Simulation summary

| compound | space group | system | method | bulk modulus [GPa] | observed |
|---|---|---|---|---|---|
| orthorhombic Rh$_{2}$MnSi | Pnma | - | r²SCAN | 172 | - |
| rhombohedral CsKRh$_{2}$Te$_{4}$ | R$\bar{3}$m | - | r²SCAN | 45 | - |
| CoP2 | Pnnm | no spin | GGA-PBE | 163 | - |
| trigonal silver aluminum sulfide (AgAlS$_{2}$) | P3m1 | - | r²SCAN+rVV10 | 88 | - |
| cubic MgAg$_{2}$Ga | Fm$\bar{3}$m | - | GGA-PBE | 71 | - |
| BaMgSi | P4/nmm | - | GGA-PBE | 34 | - |
| LiSeO3F | P1 | - | r²SCAN | 6 | - |
| alpha-alumina | R$\bar{3}$c | - | r²SCAN | 256 | bulk modulus 254 GPa (corundum, adiabatic) |
| trigonal LaTiSbO$_{6}$ | P312 | - | r²SCAN | 145 | - |
| monoclinic Ba$_{2}$PdPt$_{2}$B$_{2}$ | C2/m | - | r²SCAN | 111 | - |
| cubic SrPtSi | P2$_{1}$3 | - | r²SCAN | 88 | - |
| NaCuMn2O6 | Cmcm | - | r²SCAN+rVV10 | 76 | - |
| trirutile LiV$_{2}$F$_{6}$ | - | - | GGA-PBE | 80 | - |
| Be2AlCN | Pnma | - | r²SCAN | 192 | - |
| hexagonal V$_{4}$WGaC$_{4}$ | P$\bar{6}$m2 | no spin | r²SCAN | 259 | - |
| rhombohedral CaC$_{6}$ | R$\bar{3}$m | - | r²SCAN | 170 | bulk modulus 119 GPa (rhombohedral, 300 K, synchrotron x-ray diffraction in diamond-anvil cell) |
| SrEuNi4P4 | P4/mmm | - | r²SCAN | 88 | - |
| rhombohedral TiW$_{2}$Re$_{2}$C$_{4}$ | R$\bar{3}$m | no spin | r²SCAN | 366 | - |
| tetragonal CrCu$_{2}$ZnGa$_{2}$ | P4/mmm | - | r²SCAN | 113 | - |
| Gd3AgGa5 | P-62m | - | r²SCAN | 76 | - |
| cubic CePt$_{3}$ | Pm$\bar{3}$m | - | r²SCAN | 188 | - |
| trigonal ReMn$_{3}$H$_{2}$ | P$\bar{3}$m1 | no spin | GGA-PBE | 291 | - |
| rhombohedral Rb$_{2}$Ca(CO$_{3}$)$_{2}$ | R$\bar{3}$m | - | r²SCAN | 47 | - |
| Ca2SiB7 | Pnma | - | r²SCAN | 136 | - |